Q: What does rSCAN give for a 2D form of ZrSnS₄ (space group P2/m) (2-layer stack)?
A: The ionization potential (IP) is 6.93 eV.

Task: estimate the DFT (PBEsol) result for LaAuAl₃(100) surface (space group I4mm) (t_film = 6.5 Å).
Answer: average nearest-neighbor distance ⟨d_NN⟩ 2.695 angstrom, vertical distance between the film's topmost and bottommost nuclei 4.592 angstrom and smallest interatomic separation 2.459 angstrom

Task: estimate the DFT (PBEsol) result for SnO₂(0001) surface (space group P3₂21) (t_film = 10.4 Å).
Answer: calculated band gap E_g 1.76 eV
Experimentally, bulk SnO2 (rutile, P42/mnm) has a band gap of 3.5 eV.

Q: What does r²SCAN+D4 give for MgZn₄S₅(100) surface (space group Imm2) (t_film = 7.6 Å) (remark: doubtful: it includes the strain energy of another functional's geometry)?
A: The E_surf is 0.66 J m⁻².

Task: estimate the HSE06@PBE result for orthorhombic ZnSb (space group Pbca) (remark: doubtful: the step to a band edge, which was taken from another method's bands, may not hold here).
Answer: calculated band gap E_g 0.53 eV
In experiments on it, the band gap is 0.53 eV (orthorhombic Pbca).

Task: estimate the DFT (PBEsol) result for Bi₂TaSbO₈ (space group Cm).
Answer: lattice parameter along the a axis 14.98 angstrom, b lattice parameter 3.940 angstrom, unit-cell parameter c 5.538 angstrom, theoretical density 8.626 g/cm^3, average nearest-neighbor distance ⟨d_NN⟩ 2.019 angstrom and conventional unit-cell parameter β 90.41 °

Task: estimate the TPSS result for the Hᵢ⁰ defect in BaAlGe (space group P6̄m2) (supercell of 24 atoms).
Answer: density of electronic states g(E) within roughly 0.4 eV on either side of the Fermi level 0.438 states/eV per atom

Q: What does DFT (PBEsol) give for the (001) surface of WMo2 (space group Cmcm) (11.1 Å film)?
A: The E_vac − E_F is 4.68 eV.

Q: What does DFT (PBE) give for Pb substituting for Bi in Zn2BiNbN4 (space group Pm) (under -0.75% of biaxial strain in the (010) plane (on the ordered crystal's own axes), 1 in 4) (remark: doubtful: it includes the strain energy of another functional's geometry)?
A: The substitution energy is 0.50 eV.

Task: estimate the r²SCAN+D4 result for chalcopyrite AgGaS₂ (space group I4̄2d).
Answer: calculated widest band gap in the vicinity of the Fermi level 1.569 eV and calculated ε(lowest unoccupied) − ε(highest occupied) 1.569 eV
In experiments on it, the band gap is 2.7 eV (300 K, thermal gap).

Q: What does r²SCAN+D3(BJ) give for Bi2Te2Se (space group R-3m) (under -1% of biaxial strain in the (0001) plane (on the ordered crystal's own axes))?
A: The calculated widest band gap in the vicinity of the Fermi level is 0.322 eV and the calculated ε(lowest unoccupied) − ε(highest occupied) is 0.322 eV.
Experimentally, unstrained Bi2Te2Se (kawazulite, rhombohedral tetradymite-type, R-3m) has a band gap of 0.28 eV (295 K, infrared transmission).

Task: estimate the DFT (PBEsol) result for a thin film exposing the (110) face of Cs₂WCl₆ (ca. 7 Å thick, outermost chlorine exchanged for bromine).
Answer: E_vac − E_F 4.31 eV